Computed values

crystal  space group  theory  remark  result  experiment
Mg₃IrO₆  R3, #146  r²SCAN  the magnetic order is undecided  largest atomic moment 1.14 μB; magnetisation 0.00 T  -
2H-tantalum disulfide  -  r2SCAN+rVV10  the magnetic order is undecided  largest atomic moment 0.30 μB; magnetisation 0.13 T; size of the spin polarisation at Fermi level 46 %; lead of parallel spins over the best other order 2 meV per magnetic atom  -
double perovskite Y₂CoMnO₆  -  r²SCAN  -  largest atomic moment 2.59 μB; magnetisation 0.00 T; lead of parallel spins over the best other order -1 meV per magnetic atom  -
Y2TiN  Immm  r²SCAN  -  largest atomic moment 0.50 μB; magnetisation 0.00 T; size of the spin polarisation at Fermi level 0.00 %; lead of parallel spins over the best other order -27 meV per magnetic atom  -
Mn₂HfS₆  P-3m1, #164  r2SCAN+rVV10  the magnetic order is undecided  largest atomic moment 3.13 μB; magnetisation 0.40 T; lead of parallel spins over the best other order 0.0 meV per magnetic atom  -
Mn₃CoRu₉  P1, #1  r²SCAN  -  largest atomic moment 3.55 μB; magnetisation 0.00 T; size of the spin polarisation at Fermi level 0.00 %; lead of parallel spins over the best other order -107 meV per magnetic atom  -
LaMn₂P₂  I4/mmm, #139  r²SCAN  -  largest atomic moment 3.48 μB; magnetisation 0.00 T; size of the spin polarisation at Fermi level 0.00 %; lead of parallel spins over the best other order -202 meV per magnetic atom  -
LiCr(CO₃)₂  R-3, #148  r2SCAN+U  the magnetic order is undecided  largest atomic moment 2.48 μB; magnetisation 0.39 T; lead of parallel spins over the best other order 0.0 meV per magnetic atom  -
CaNi₂O₃(O₂)  Pmmn, #59  r²SCAN  -  largest atomic moment 0.81 μB; magnetisation 0.00 T; lead of parallel spins over the best other order -24 meV per magnetic atom  -
WBe₈Ge₇As₁₆  I-4, #82  r²SCAN  the magnetic order is undecided  largest atomic moment 1.08 μB; magnetisation 0.04 T; lead of parallel spins over the best other order -6 meV per magnetic atom  -
CeCu4Al8  I4/mmm  r2SCAN+rVV10  -  largest atomic moment 0.89 μB; magnetisation 0.00 T; size of the spin polarisation at Fermi level 0.00 %; lead of parallel spins over the best other order -4 meV per magnetic atom  -
MoIn₁₅As₁₆  Fmm2, #42  HSEsol  -  largest atomic moment 1.71 μB; magnetisation 0.04 T  -
TbCoGe  Pnma  r²SCAN  4f moments left out  largest atomic moment 1.37 μB; magnetisation 0.00 T; size of the spin polarisation at Fermi level 0.00 %; lead of parallel spins over the best other order -68 meV per magnetic atom  -
CoV₁₆Si₇O₅₆  R-3, #148  r²SCAN  -  largest atomic moment 0.74 μB; magnetisation 0.01 T; lead of parallel spins over the best other order 356 meV per magnetic atom  -
Zr₃₅Ti₃₆MnAl₃₆  R-3m, #166  r²SCAN  the magnetic order is undecided  largest atomic moment 3.93 μB; magnetisation 0.02 T; size of the spin polarisation at Fermi level 0.00 %  -
EuErTe₂  R-3m, #166  r2SCAN+rVV10  4f moments left out; the magnetic order is undecided  largest atomic moment 6.90 μB; magnetisation 0.00 T; size of the spin polarisation at Fermi level 0.00 %; lead of parallel spins over the best other order -2 meV per magnetic atom  -
Zn₈WP₈Se₇S₁₆  Cm, #8  r2SCAN+D4  -  largest atomic moment 1.12 μB; magnetisation 0.00 T; lead of parallel spins over the best other order -2 meV per magnetic atom  -
FeCo₆  R-3, #148  r²SCAN  -  largest atomic moment 2.88 μB; magnetisation 2.07 T; size of the spin polarisation at Fermi level 65 %; lead of parallel spins over the best other order 177 meV per magnetic atom  -
Co2Ni7  P-31m  r²SCAN  -  largest atomic moment 1.99 μB; magnetisation 1.08 T; size of the spin polarisation at Fermi level 73 %; lead of parallel spins over the best other order 36 meV per magnetic atom  -
Ti₄₇MoIn₁₆  Cm, #8  r²SCAN  -  largest atomic moment 1.24 μB; magnetisation 0.02 T; size of the spin polarisation at Fermi level 4 %  -
Sc₁₇Mo₃ReO₃₆  P1, #1  r²SCAN  the magnetic order is undecided  largest atomic moment 0.92 μB; magnetisation 0.04 T; lead of parallel spins over the best other order -3 meV per magnetic atom  -
uranium rhodium germanium (URhGe)  Pnma, #62  r²SCAN  -  largest atomic moment 2.09 μB; magnetisation 0.00 T; size of the spin polarisation at Fermi level 0.00 %; lead of parallel spins over the best other order -39 meV per magnetic atom  ordered moment = 0.42 μB (orthorhombic Pnma, for U, quoted from earlier experiment), saturation moment per atom = 0.13 μB (ordered moment, per U)
Cu₁₆Zn₇CrSn₈S₃₂  C2, #5  r²SCAN  the magnetic order is undecided  largest atomic moment 3.27 μB; magnetisation 0.04 T; lead of parallel spins over the best other order 0.0 meV per magnetic atom  -
Ni2Ir  Cmcm  r²SCAN  -  largest atomic moment 0.82 μB; magnetisation 0.66 T; size of the spin polarisation at Fermi level 40 %; lead of parallel spins over the best other order 5 meV per magnetic atom  -
MnVOF₅·4H₂O  P1, #1  HSE06+D3  the magnetic order is undecided  largest atomic moment 3.27 μB; magnetisation 0.32 T; lead of parallel spins over the best other order 0.0 meV per magnetic atom  -
Sr₄BiRuV₆O₂₂  P1, #1  r²SCAN  the magnetic order is undecided  largest atomic moment 0.60 μB; magnetisation 0.02 T; lead of parallel spins over the best other order 0.0 meV per magnetic atom  -
Ru2MnGe  Fm-3m  r²SCAN  -  largest atomic moment 3.38 μB; magnetisation 0.00 T; size of the spin polarisation at Fermi level 0.00 %; lead of parallel spins over the best other order -77 meV per magnetic atom  ordered moment = 3.8 μB (for Mn, neutron diffraction)
V(SH)S  P2₁/m, #11  r²SCAN  the magnetic order is undecided  largest atomic moment 1.71 μB; magnetisation 0.00 T; lead of parallel spins over the best other order -1 meV per magnetic atom  -
manganese orthotellurate (Mn₃TeO₆)  R-3, #148  r2SCAN+U  -  largest atomic moment 4.19 μB; magnetisation 0.00 T; lead of parallel spins over the best other order -15 meV per magnetic atom  -
MgRuO₄  P2/c, #13  r2SCAN+rVV10  -  largest atomic moment 0.85 μB; magnetisation 0.00 T; lead of parallel spins over the best other order -50 meV per magnetic atom  -
SrPdF5  C2/c  r2SCAN+rVV10  -  largest atomic moment 0.44 μB; magnetisation 0.00 T; lead of parallel spins over the best other order -62 meV per magnetic atom  -
gadolinium dichloride (GdCl₂)  P6₃/mmc, #194  r2SCAN+rVV10  the magnetic order is undecided  largest atomic moment 7.30 μB; magnetisation 1.20 T; lead of parallel spins over the best other order 0.0 meV per magnetic atom  -